First-principles data

We ran HISS on chalcopyrite SnCdAs2 and found that its volume is 27.8 Å³/atom.

As measured, unstrained Bi3S3O2 (I4/mmm) has a volume of 20.31 Å³/atom (diffraction). We ran r²SCAN+D3(BJ) on Bi3S3O2 (I4/mmm, no. 139) ((001) biaxial strain, ε = +2.4%) and found that its volume is 21.1 Å³/atom.

When Pt6SiGe3 (C2/m) (+1.6% uniaxial strain along [100]) is calculated with DFT (LDA), the volume is 15.6 Å³/atom.

We ran GAM on intermetallic Y3Ru2Cd (P4/mmm, no. 123) and found that its volume is 22.6 Å³/atom.

We ran optB88-vdW on SnHf2Se4Te2 (C2/m, no. 12) and found that its volume is 28.9 Å³/atom.

When KVCl6 (F-43m) is calculated with DFT (LDA), the volume is 24.6 Å³/atom.

When Cd2SSe (R3m) (-1.5% biaxial strain in the (0001) plane) is calculated with MS1, the volume is 27.0 Å³/atom.

When CdSnZn2Te4 (C2/m) (+3% biaxial strain in the (010) plane) is calculated with DFT (r2SCAN), the volume is 27.5 Å³/atom.

Measurements on Al (Fm-3m) find a volume of 16.41 Å³/atom (diffraction). We ran BEEF-vdW on hcp Al (P6_3/mmc, no. 194) and found that its volume is 16.4 Å³/atom.

We ran rev-vdW-DF2 on HfAg2Cs2Se2S2 (C2, no. 5) and found that its volume is 30.4 Å³/atom.

When SrNb2O6 (P21/c) is measured, the volume is 13.18 Å³/atom (diffraction). We ran PET-MAD-S 1.6 (machine-learned potential) on the strontium niobium oxide SrNb2O6 (C2/m, no. 12) and found that its volume is 14.7 Å³/atom.

We ran optPBE-vdW on the barium hafnium phosphide BaHfP2 (C2/m, no. 12) and found that its volume is 24.8 Å³/atom.